Computed values

crystal  symmetry  system  theory  volume per atom [Å3/atom]  observed
monoclinic Pt₂Cu₃Au₃  P2/c  2/2 SL  EAM (force field)  15  -
rhombohedral Pb₄SSeTe₂  R3̄m  -  DFT-r2SCAN  31  -
orthorhombic PtPdNiAl  Pmmm  -  DFT-r2SCAN  13  -
D022 VPd3  I4/mmm  -  PET-OMat-S (machine-learned potential)  15  volume = 14.34 Å³/atom (diffraction)
W4Ni  I4/m  -  PET-OMat-S (machine-learned potential)  15  -
SrGeN  P4/nmm  -  DFT (LDA)  18  -
orthorhombic Fe₂CoNi₂Ir₇  Cmm2  2/2 SL  DFT-PBEsol  13  -
monoclinic HfZrCdC  C2/m  2/2 SL  DFT-r2SCAN  17  -
Zn2SiGeP4  Pm  1 + 1 superlattice  MACE-MPA-0 (machine-learned potential)  20  -
orthorhombic ordered Rb₀.₅K₀.₅O  Aem2  1/1 SL  mBEEF  21  -
tetragonal Hf₃Ru₂Ir  P4/mmm  -  HSE12s  17  -
rock-salt MgSe  Fm-3m  -  DFT-PBEsol  20  -
cubic TiS2  Fd-3m  -  BLYP  21  TiS2 (C2/m): volume = 39.12 Å³/atom (diffraction)
trigonal Hf₂NiCu₃AlGa  P3m1  1/1 SL  PET-OMat-S (machine-learned potential)  15  -
LaZrCo2SiGe  P2/c  2 + 2 superlattice  DFT-PBEsol  17  -
L12 Pt₃Sn  Pm3̄m  -  LAK  17  volume = 16.00 Å³/atom (diffraction)